formula; symmetry; case; method; calculated E_gap [eV]; observed
intermetallic La₃Zn₂Ga; P4/mmm; biaxially strained by +1.5% in the (100) plane, cell otherwise fixed; hybrid DFT (HSE06); 0.00; -
Li4AgAu3Se4; C2/m; on the lattice of Li4AgAu3S4; hybrid DFT (HSE06); 1.91; -
magnesium sulfide (MgS); F-43m; -; hybrid DFT (HSE06); 4.56; -
Ge3S5Se; Cm; +3% biaxial strain in the (001) plane, other dimensions held; DSH; 1.38; -
Hg4O2TeS; Cm; -; hybrid DFT (HSE06); 0.00; -
GaAl2N3; P-3m1; at 2 GPa; hybrid DFT (HSE06); 4.38; GaAl2N3 (alloy, P63mc): band gap = 4.87 eV (film, optical transmittance and reflectance)
tantalum silicide (TaSi₂); Fddd; +6.75% shear deformation between [100] and [001]; HISS; 0.00; unstrained TaSi2 (P6422): band gap = 0 eV (a metal, no gap)
ordered InP₀.₂₅As₀.₂₅Sb₀.₅; Pmm2; -; DFT (LDA); 0.00; -
intermetallic SrCaPt₃Cu; R3m; -; vdW-DF3-opt2; 0.00; -
tantalum nitride (TaN); Pm-3m; at the lattice parameters of WN; r2SCAN+SOC; 0.00; unstrained TaN (ε, hexagonal B35): band gap = 0 eV (a metal, no gap)
ScGa2AlN4; P3m1; -3% biaxial strain in the (0001) plane; hybrid DFT (HSE06); 3.68; -
ordered Mg₀.₂₅Cd₀.₇₅Se₀.₂₅Te₀.₇₅; Pm; at the lattice parameters of MgCd₃STe₃; DFT (PBEsol); 0.68; -